First-principles data

Experiment gives Li2AgBi (F-43m) a volume of 19.10 Å³/atom (diffraction). According to r²SCAN, Li2AgBi (F-43m) has a volume of 19.6 Å³ per atom.

At the r²SCAN level, IrPtGa3 (P-4c2) shows a volume of 15.9 Å³ per atom.

According to evGW0, (NH4)6Zn6RhF21 (R-3, #148) has a calculated band gap of 6.38 eV.

According to Boltzmann equation in r2SCAN+U, CuBe3AlO5 (P3m1) (temperature: 300, grain: 20) has a mean lattice thermal conductivity at 300 K by the Boltzmann equation in r2SCAN+U of 88.97 W/(m K), a lattice thermal conductivity in its worst direction at 300 K by the Boltzmann equation in r2SCAN+U of 34.42 W/(m K), a ratio of the best direction's lattice thermal conductivity to the worst's at 300 K by the Boltzmann equation in r2SCAN+U of 3.38, a mean width of the phonons, as a share of their frequency, at 300 K by the Boltzmann equation in r2SCAN+U of 0.64 %, a share of the lattice thermal conductivity that is tunnelling between modes at 300 K by the Boltzmann equation in r2SCAN+U of 0.19 % and a mean lattice thermal conductivity in r2SCAN+U at 300 K in grains of 20 nm of 23.4 W/(m K).

At the HSE level, GeOF2 (P3121, #152) shows a calculated least direct gap of 6.35 eV, a density of 3.23 g/cm³ and an energy above competing phases of 2 meV/atom.

According to r²SCAN, InRhS3 (I41/amd) has a density of 4.99 g/cm³, an energy above competing phases of 25 meV/atom and a cohesive energy of 4.01 eV/atom.

According to GGA-PBEsol, Cr4AlB4 (Immm, #71) has a density of 5.87 g/cm³, an energy above competing phases of -8 meV/atom and a states at Fermi level of 0.38 per eV per atom.

According to r²SCAN, Be2SiSe4 (I-4, #82) has a bulk modulus of 60 GPa.

According to HSE, KV4O10F (Cmc21) (temperature: 300) has a lattice thermal conductivity along c at 300 K by the Boltzmann equation in HSE06 of 1.61 W/(m K).

At the linear response in r2SCAN level, ScZrN2 (R-3m, #166) (spin-orbit: if heavy) shows an electron-phonon coupling λ of 0.54.

Experiment gives SiO2 (amorphous, fused silica) a band gap of 9.0 eV (298 K). At the HSE level, SiO2 (Fddd, #70) shows a calculated band gap of 7.73 eV.

According to r2SCAN+rVV10, MgBiSb2 (R-3m, #166) has a bulk modulus of 53 GPa.

According to r2SCAN, Reuss's bound at 300 K, Ta4Rh2C (Fd-3m, #227) has a Reuss bulk modulus at 300 K by r2SCAN of 258.7 GPa.

At the DD-r2SCANH with spin-orbit coupling level, RuSiSe (Pmn21, #31) shows a calculated band gap of 0.93 eV.

According to r²SCAN, LiAgSb2Se4 (P21/m, #11) has a net magnetic moment of 0.00 μB per atom.

At the r²SCAN level, NiAl9 (P4/mmm, #123) shows a volume of 15.1 Å³ per atom.

As measured, PbTi3O7 (P21/m) has a density of 5790 kg/m³ (monoclinic). According to HSE, PbTi3O7 (P21/m, #11) has a calculated least direct gap of 3.79 eV, a density of 5.77 g/cm³ and an energy above competing phases of -3 meV/atom.

According to r²SCAN, Hf3V (Cmcm) has a density of 11.80 g/cm³, an energy above competing phases of 100 meV/atom, a cohesive energy of 5.84 eV/atom and a states at Fermi level of 0.54 per eV per atom.

According to r2SCAN+U, the MnTiSiO5 (11-1) surface (C2/c, #15) (remark: perhaps lowered by a distortion) has a surface energy of 1.13 J/m².

According to r2SCAN+U, TiOSe (P213, #198) has a calculated least direct gap of 1.79 eV.

At the isotropic Eliashberg theory in PBEsol level, CoNi4Zn2Si8 (C2/m) shows a superconducting temperature by isotropic Eliashberg theory of 0.5 K.

According to strained cells' levels (r2SCAN, without spin-orbit coupling), Bi6WO12 (R-3, #148) (temperature: 900, bands: hse06, carriers: electrons, doping: 19) has an electrons' deformation potential of 0.6 eV.

According to r²SCAN, GaAlB2O6 (C2/c, #15) has a formation energy of -2.60 eV per atom.

When GeSe (Pnma) is measured, the band gap is 1.0 eV (single crystal, optical absorption). According to HSE, alpha-GeSe (Pnma) has a calculated band gap of 1.43 eV.